Simulation summary

We ran MACE-MPA-0 (machine-learned potential) on Sn2ZrTiO6 (R3m, rhombohedral) and found that its G_VRH is 20.03 GPa, its E_Hill is 56.23 GPa, its energy relative to the P4/mmm phase is -124.6 meV/atom, its ν (Hill average) is 0.404, its aggregate compressional wave velocity VP is 4.762 km/s and its transverse acoustic velocity vT in polycrystalline form is 1.914 km/s.

We ran PET-OMat-S (machine-learned potential) on SiGe (P-3m1, trigonal) (remark: without LO-TO splitting) and found that its highest Γ-point phonon frequency is 459 cm⁻¹. As measured, Si0.5Ge0.5 (diamond-type random alloy, Fd-3m) has a highest zone-centre phonon of 490 cm⁻¹ (film, 300 K, Raman scattering).

When Rb2PbO3 (Cmc21, orthorhombic) is calculated with PET-MAD-S 1.6 (machine-learned potential), the V/N is 20.5 Å^3/atom. In the lab, it shows a volume of 20.34 Å³/atom (diffraction).

We ran rigid-ion Morse (force field) on Sr2ZrO4 (Pbam, orthorhombic) (-1% biaxial strain parallel to (010)) and found that its V/N is 15.3 Å^3/atom.

When MgCdZnO3 (P3m1, trigonal) (+4.5% uniaxial strain parallel to [0001]) is calculated with GGA-PBE, the lattice constant a is 3.321 Å, the lattice parameter c is 8.797 Å, the calculated density is 4.944 g cm⁻³, the average nearest-neighbor distance ⟨dNN⟩ is 2.047 Å, the smallest first-neighbour distance of cadmium is 2.204 Å and the longest Cd bond length in the first coordination shell is 2.276 Å.

We ran PET-OMat-S (machine-learned potential) on Al5InWO12 (P1, triclinic) and found that its V/N is 10.0 Å^3/atom.

When YScInN3 (P3m1, trigonal) is calculated with PET-OMat-S (machine-learned potential), the lowest optical phonon frequency at Γ (imaginary shown as negative) is 99.09 cm⁻¹.

When HfWO4 (Pc, monoclinic) (+1% uniaxial strain parallel to [001]) is calculated with GGA-PBE, the density of states within about 0.4 eV of the Fermi energy is 0.358 states/eV per atom, the energy difference ΔE with respect to the unstrained lattice is 0.826 meV/atom and the σ_uniaxial (tensile > 0) is 2.334 GPa.

We ran MACE-MPA-0+D3(BJ) (machine-learned potential) on Li2BiNbO6 (R-3, rhombohedral) and found that its second-order elastic constant C44 is 81.47 GPa, its ν (Hill average) is 0.269, its aggregate compressional wave velocity VP is 6.096 km/s, its transverse acoustic velocity vT in polycrystalline form is 3.428 km/s and its ΘD (elastic) is 501.4 K.

When Cd4Sb2O (I4/mmm) is calculated with r2SCAN meta-GGA, the ΔHf is -0.25 eV atom⁻¹.

When Mg2Cd2ZnHgTe6 (C2, monoclinic) (+1% biaxial strain parallel to (100)) is calculated with B3LYP, the calculated lowest direct bandgap is 1.899 eV.

We ran r2SCAN meta-GGA on B2 ScCd (Pm-3m) (at 1 GPa) and found that its density of states within about 0.2 eV of the Fermi energy is 0.829 states/eV per atom, its mean magnitude of the group velocity on the Fermi surface is 4.164 10⁵ m/s, its G_VRH is 37.79 GPa, its E_Hill is 97.63 GPa, its second-order elastic constant C11 is 99.66 GPa and its second-order elastic constant C12 is 67.35 GPa.

When BaCO3 (C2/m, monoclinic) is calculated with MACE-MPA-0 (machine-learned potential), the ΔHf is -2.42 eV atom⁻¹. In the lab, BaCO3 (Pnma) shows a formation enthalpy of -1216 kJ/mol, or -2.521 eV/atom (298 K).

When TaNb2BiO10 (P-4, tetragonal) is calculated with GGA-PBE, the CBM effective mass is 0.46 m_0.

When LaYTe6 (Amm2) (+0.5% biaxial strain in the (001) plane) is calculated with PBE+D3(BJ), the V/N is 30.3 Å^3/atom.

When Sn5C4Ge (Imm2, orthorhombic) is calculated with PET-MAD-S 1.6 (machine-learned potential), the V/N is 18.0 Å^3/atom.

When GeSiO4 (P63mc) is calculated with GGA-PBEsol, the lattice constant a is 5.475 Å, the lattice parameter c is 8.935 Å, the calculated density is 2.359 g cm⁻³, the average nearest-neighbor distance ⟨dNN⟩ is 1.638 Å, the smallest first-neighbour distance of germanium is 1.733 Å and the longest Ge bond length in the first coordination shell is 1.733 Å.

When TiCo (P4/mmm, tetragonal) (under 9 GPa) is calculated with GGA-PBEsol, the calculated density is 7.329 g cm⁻³, the average nearest-neighbor distance ⟨dNN⟩ is 2.505 Å and the average of the 12 shortest interatomic distances from the Co site is 2.634 Å.

We ran DFT-LDA on Ge3C (P-3m1, trigonal) and found that its ΔHf is 0.56 eV atom⁻¹.

When HfZrTiN3 (P3m1) is calculated with PET-OMat-S (machine-learned potential), the bulk modulus B0 is 244 GPa.

We ran GGA-PBE on GaAl2N3 (Immm, orthorhombic) (+1% biaxial strain parallel to (001)) and found that its calculated bandgap energy is 2.42 eV. When GaAl2N3 (alloy, P63mc) is measured, the band gap is 4.87 eV (film, optical transmittance and reflectance).

We ran SevenNet-0+D3(BJ) (machine-learned potential) on HfZr3S2Se6 (Pm) (-3% uniaxial strain along [010]) and found that its V/N is 23.3 Å^3/atom.

We ran GGA-PBE on TaPt3S6Se2 (P2/m, monoclinic) (remark: doubtful) and found that its density of states within about 0.4 eV of the Fermi energy is 0.334 states/eV per atom.

We ran PBEsol+D3(BJ) on Al3As2Sb (Cm, monoclinic) and found that its hole effective mass mh* harmonically averaged over directions is 0.199 m_0.

When EuH2 (Pnma, orthorhombic) is calculated with GGA-PBEsol, the V/N is 12.4 Å^3/atom. In experiments on EuH2 (Pnma), the volume is 14.20 Å³/atom (diffraction).

We ran mBJ on LaScNb2O8 (I-4, tetragonal) (-3% uniaxial strain parallel to [001]) and found that its CBM effective mass is 4.45 m_0.

We ran TPSS on HgSO4 (F-43m, cubic) (under 2 GPa) and found that its hole effective mass mh* harmonically averaged over directions is 5.834 m_0.

When TiNbN2 (P4/mmm, tetragonal) (-0.8% biaxial strain parallel to (001)) is calculated with GGA-PBEsol, the calculated bandgap energy is 0.00 eV.

We ran LAK on CsBaBr3 (Pnma, orthorhombic) and found that its ΔHf is -2.48 eV atom⁻¹.

We ran PBE+U on Ni2PbSn2O8 (R-3m, rhombohedral) and found that its lattice constant a is 5.998 Å and its lattice parameter c is 16.92 Å.

When α-CsCl (ε_biax = +1.5% in the (001) plane, all other strains zero) is calculated with CHGNet 0.3.0 (machine-learned potential), the energy difference ΔE with respect to the unstrained lattice is 1.990 meV/atom and the average in-plane stress (tensile positive) is 0.540 GPa.

We ran PET-OMat-S (machine-learned potential) on IrCuAl2 (P4/mmm, tetragonal) and found that its bulk modulus B0 is 159 GPa.